DFT results

Formula; Space group; System; Theory; Remark; Result; measured
VTa2NbS8; Pmmm; -3% biaxial strain in the (001) plane; PBEsol; -; mean atomic volume 18.2 Å3/atom; -
Mn2FeSb; F-43m; -; LDA; -; "longitudinal sound velocity v_l (polycrystalline) 5.991 km/s; transverse sound velocity v_t of the polycrystalline aggregate 3.023 km/s; θ_D from the mean sound velocity 434.6 K"; -
ordered Cd0.5Hg0.5O; P4/mmm; +1.5% axial strain in the [100] direction; PBEsol; -; "unit-cell edge length c 4.737 Å; calculated density 10.45 g/cc; mean NN distance 2.369 Å; minimum distance from Cd to its nearest neighbors 2.369 Å; longest center-to-vertex distance in the Cd coordination polyhedron 2.406 Å; average transverse strain -0.584 %"; -
Sn3PtS8; R-3m; +1.6% biaxial strain in the (0001) plane, other dimensions held; vdW-DF; -; "E(ε) − E(0) 3.344 meV per atom; mean in-plane normal stress in the tension-positive convention 1.286 GPa"; -
Ba2TaRuO6; P4/mmm; -; PBEsol; -; mean atomic volume 13.1 Å3/atom; -
Cr2Co3O8; Cmce; -; PBE+U; -; net magnetization 0.85 μB per atom; -
HfGeO4; Cmmm; -3% biaxial strain parallel to (001); SevenNet-l3i5 (machine-learned potential); -; lowest zone-center optical phonon frequency (negative if imaginary) 108.4 cm-1; -
MnZn3; Cmmm; in the unit cell of MnCu3; PBE; -; net magnetization 0.48 μB per atom; -
ordered MnSe0.75Te0.25; Pmm2; -; PBE; -; mean atomic volume 20.1 Å3/atom; -
In; Im-3m; at p = 1 GPa; vdW-DF2; -; "DOS within ~0.4 eV of E_F 0.566 states/eV per atom; enthalpy difference with respect to the Pm-3m structure -52.93 meV per atom"; -
SnSi2; Fm-3m; -; r²SCAN; -; "DOS within ~0.2 eV of E_F 0.547 states/eV per atom; average Fermi velocity 11.88 10⁵ m/s; relative energy vs. the Cm polymorph 743.6 meV per atom"; -
InGaB2N4; P3m1; -; PBE; doubtful: the cell is unstable against strain in DFT; "C11 205.0 GPa; C12 212.2 GPa; C13 98.50 GPa; C33 588.4 GPa; C44 76.36 GPa"; -
HfPbCSn; P3m1; -; r²SCAN; -; mean atomic volume 21.7 Å3/atom; -
ScGa3O6; Cm; -; PBEsol; -; mean atomic volume 10.6 Å3/atom; -
HfPtSi; F-43m; -; SevenNet-l3i5 (machine-learned potential); -; mean atomic volume 18.9 Å3/atom; HfPtSi (Pnma): volume = 15.91 Å³/atom (diffraction)
AuC12; -; two-dimensional crystal; PBEsol; -; "mean NN distance 1.565 Å; thickness excluding van der Waals radii 6.094 Å; a 4.250 Å; mean bond length between the Au site and its 12 nearest neighbours 3.361 Å"; -
GeSn3Si2N8; C2; -0.75% biaxial strain parallel to (001); PBEsol; -; calculated energy gap 1.08 eV; -
Hf2ZrVO8; Cmmm; -3.6% biaxial strain parallel to (001); PBEsol; -; mean atomic volume 11.3 Å3/atom; -
Ta2WMoSe8; P3m1; -; PBE+D3(BJ); -; ΔE_f -0.70 eV atom⁻¹; -
ordered TiSi0.75Ge0.25; P2/m; -; PBE; -; ΔE_f -0.51 eV atom⁻¹; -
Cd3Zn3S5Se; Cm; -0.5% biaxial strain parallel to (001); PBE; -; calculated energy gap 1.38 eV; -
BaSr2Nb3O9; P4/mmm; +0.8% biaxial strain in the (110) plane; r²SCAN; -; mean atomic volume 13.5 Å3/atom; -
ScTaO4; Pc; -; HSE06; -; calculated minimum direct band gap 4.751 eV; -
tetragonal WSi2; -; -; r²SCAN; -; mean atomic volume 13.4 Å3/atom; volume = 13.48 Å³/atom (diffraction)